Q: What does r²SCAN give for Gd2PtGe in Amm2?
A: The theoretical band gap is 0.00 eV.

Q: What does HSE give for RbSbO₂ in No. 15?
A: The theoretical band gap is 3.14 eV.

Task: estimate the HSE06 with spin-orbit coupling result for Y₄Ge₂BrCl₃ in No. 6.
Answer: theoretical band gap 0.43 eV

Q: What does r²SCAN give for Ca₉Ag₂Al₇ in No. 47?
A: The theoretical band gap is 0.00 eV.

Q: What does HSE give for CsTaS₃ in No. 36?
A: The theoretical band gap is 1.15 eV.

Q: What does r²SCAN+U+rVV10 give for Cr₂VO₃(OH)₃ in No. 31?
A: The theoretical band gap is 1.44 eV.

Q: What does HSE give for TlAgCdSe2 in Pmc21?
A: The theoretical band gap is 1.48 eV.

Q: What does HSE give for Li₆Mg₃Bi₄ in No. 160?
A: The theoretical band gap is 0.55 eV.

Task: estimate the r²SCAN result for MnFeGaO4 in Imma.
Answer: theoretical band gap 0.43 eV

Q: What does HSE give for Al₃B₂P₄O₁₆(PO₄) in No. 82?
A: The theoretical band gap is 8.11 eV.

Task: estimate the r²SCAN result for ordered BSe₀.₂S₀.₈ in No. 12.
Answer: theoretical band gap 2.44 eV

Task: estimate the HSE result for Pb₂BiSbO₆ in No. 148.
Answer: theoretical band gap 3.00 eV

Q: What does GW (G0W0@r²SCAN) give for defect chalcopyrite HgAl₂S₄ (start: r²SCAN)?
A: The theoretical band gap is 3.74 eV.

Task: estimate the GGA-PBE result for La₂Mn₂Si₂C in No. 12.
Answer: theoretical band gap 0.00 eV

Task: estimate the HSE result for KTaN₂ in No. 92.
Answer: theoretical band gap 3.24 eV
In the lab, KTaN2 (Pbca) shows a band gap of 2.5 eV (powder, diffuse reflectance).

Task: estimate the HSE result for GaSeI in No. 29.
Answer: theoretical band gap 2.97 eV

Task: estimate the HSE result for SrBi₂Se₄ in No. 122.
Answer: theoretical band gap 1.86 eV

Q: What does r²SCAN give for potassium hexabromostannate in No. 14?
A: The theoretical band gap is 2.22 eV.

Q: What does HSE give for CuMg₂AlSe₄ in No. 31?
A: The theoretical band gap is 2.83 eV.

Task: estimate the HSE result for manganese telluride in No. 129.
Answer: theoretical band gap 2.12 eV
Experimentally, MnTe (P63/mmc) has a band gap of 1.3 eV (roughly, an indirect gap, at liquid-helium temperature, on a bulk sample).

Task: estimate the HSE result for Pb₃CdCl₈ in No. 166.
Answer: theoretical band gap 3.80 eV

Q: What does r²SCAN give for HfNiBC in P4/nmm?
A: The theoretical band gap is 0.00 eV.

Q: What does r²SCAN give for Li3Y3Sb4 in I-43d?
A: The theoretical band gap is 0.49 eV.

Q: What does DD-r²SCANH with spin-orbit coupling give for Cs₂CuScBr₆ in No. 225?
A: The theoretical band gap is 4.29 eV.

Task: estimate the HSE result for Ca₂CdCl₆ in No. 15.
Answer: theoretical band gap 5.15 eV

Task: estimate the HSE result for CsPaO3 in Fd-3m.
Answer: theoretical band gap 4.22 eV

Task: estimate the r²SCAN+rVV10 result for BiAl₂SbO₆ in No. 146.
Answer: theoretical band gap 3.20 eV

Q: What does r²SCAN give for lanthanum antimonide in No. 194 (no spin)?
A: The theoretical band gap is 0.00 eV.
In experiments on LaSb (NaCl type, Fm-3m), the band gap is 0 eV (a metal, no gap).

Q: What does DD-r²SCANH give for calcium sulfate in No. 180?
A: The theoretical band gap is 10.38 eV.

Task: estimate the GGA-PBE result for La₂ZnPtO₆ in No. 14.
Answer: theoretical band gap 1.60 eV

Q: What does DD-r²SCANH with spin-orbit coupling give for ZnSc₂Se₄ spinel?
A: The theoretical band gap is 0.97 eV.
When it is measured, the band gap is 1.35 eV (powder, diffuse reflectance).

Q: What does r²SCAN give for NpNi₅ in No. 191?
A: The theoretical band gap is 0.00 eV.